Computed values

| Crystal | Symmetry | System | Functional | Remark | Result | experiment |
|---|---|---|---|---|---|---|
| baddeleyite-type TaNO (0 0 1) surface | - | thickness t = 10.2 Å | DFT-PBE | - | ionization energy 6.90 eV | - |
| ordered In0.6Ga0.4 | I4/mmm | Sn replacing In (12-fold site), 1-in-15 replacement | DFT (LDA) | doubtful | DOS within ~0.4 eV of EF 0.409 states/eV per atom | - |
| NbSi2C3 (11-20) surface | P3m1 | thickness t = 9.4 Å | DFT (LDA) | doubtful: it includes the strain energy of another functional's geometry | E_surf 2.40 J m⁻² | - |
| tetragonal BaO2 | I4/mmm | (001) surface, 3.5 Å film | DFT-PBE | - | calculated energy gap 2.75 eV | - |
| ScCu2N2I (11-20) surface | P-6m2 | thickness t = 9.7 Å | DFT-PBEsol | - | calculated energy gap 0.00 eV | - |
| wurtzite CdTe | P63mc | - | Stillinger-Weber (force field) | - | volume per atom 34.0 Å³/atom | CdTe (F-43m): volume = 34.01 Å³/atom (diffraction) |
| TaNb2Ge6 | C222 | - | DFT-r2SCAN | - | mass density 9.198 g/cc; average nearest-neighbour interatomic distance 2.664 Å; lattice parameter a 4.973 Å; b lattice parameter 8.617 Å; c 6.762 Å; mean separation ⟨d⟩ between tantalum and its 10 closest neighbors 2.796 Å | - |
| ordered Sn0.5Si0.5O2 (1 0 0) surface | Pmn21 | thickness t = 7.4 Å | PET-MAD-S 1.6 (machine-learned potential) | - | E_surf 1.64 J m⁻² | - |